Computed values

1. rhombohedral B<sub>2</sub>PSb (R3m), at 12 GPa: r2SCAN calculated band gap 0.4 eV
2. rhombohedral Sc<sub>2</sub>Te<sub>3</sub> (R-3c): r2SCAN calculated smallest direct gap 0.700 eV
3. tetragonal Pb<sub>4</sub>Sb<sub>2</sub>O (I4/mmm): MACE-MPA-0 (machine-learned potential) (remark: without LO-TO splitting) highest zone-center phonon frequency 132 cm-1
4. tetragonal BaAu<sub>3</sub>Ga (I4mm): HSE06 density of states within about 0.2 eV of the Fermi level 0.385 states/eV per atom
5. HfZrTiS6 (P312): r²SCAN+D3(BJ) density 4.395 g/cm³, mean distance to the nearest neighbour 2.467 Å, lattice constant a 6.190 Å, lattice constant c 5.807 Å, mean distance from the S site to its 3 nearest neighbours 2.509 Å
6. tetragonal Hg<sub>3</sub>Zn<sub>4</sub>Se<sub>7</sub> (I-4m2): PBEsol elastic constant C44 29.61 GPa, Poisson's ratio (Hill average) 0.341, longitudinal speed of sound in a polycrystal 3.584 km/s, transverse speed of sound in a polycrystal 1.762 km/s, elastic Debye temperature 201.6 K
7. hexagonal ZrTiB<sub>4</sub> (P6/mmm), superlattice with 2/2 periodicity: PBEsol volume 9 Å³/atom
8. SiP (R3m): HSE06+D3(BJ) calculated smallest direct gap 2.631 eV, energy relative to the R-3m structure 1.75 meV/atom; vs experiment: SiP (Cmc21): band gap 1.71 eV
9. triclinic Li<sub>6</sub>Br<sub>2</sub>I<sub>3</sub>Cl (P1): G0W0+BSE refractive index at 589 nm with excitons 1.867
10. InBNP (R3m): r2SCAN (remark: without LO-TO splitting) highest zone-center phonon frequency 946 cm-1
11. orthorhombic Ba<sub>5</sub>SSe<sub>4</sub> (Immm): r2SCAN lattice constant a 4.666 Å, lattice constant b 6.607 Å, lattice constant c 23.35 Å, density 4.774 g/cm³, mean distance to the nearest neighbour 3.282 Å
12. KLiB2O4 (I-4): SOGGA mean electronic relative permittivity 3.067, long-wavelength refractive index (mean over directions) 1.751, birefringence (extraordinary less ordinary index) -0.011
13. orthorhombic PdCuS<sub>2</sub> (Pmna): PBEsol volume 18 Å³/atom
14. trigonal LaAu<sub>2</sub>ZnGe<sub>2</sub> (P-3m1): r2SCAN resistivity times mean free path, ρλ (along c) 14.59 10⁻¹⁶ Ω m²
15. tetragonal Ti<sub>3</sub>Si (I4/mmm): HSE06 calculated band gap 0.0 eV
16. Na2TlInBr4 (P2/m): HSE06 calculated smallest direct gap 3.430 eV